DFT-r2SCAN predicts that a freestanding sheet of TiTe₂ (space group R3̄m) (thickness of 4 layers) has a work function φ of 4.96 eV. As measured, TiTe2 (1T-CdI2 type, P-3m1) has a work function of 5.5 eV ((001) face, very-low-energy electron diffraction).
DFT-r2SCAN predicts that PdPtZrSc(110) surface (space group F4̄3m) (film thickness 9.3 Å) has a work function φ of 3.65 eV.
r2SCAN+D3(BJ)-ATM predicts that the (10-10) surface of Ir2B3 (space group P63/mmc) (8.0 Å film) has a work function φ of 5.22 eV.
DFT-PBEsol gives MoTi₄(101) surface (space group I4/m) (film thickness 8.7 Å) a work function φ of 3.68 eV.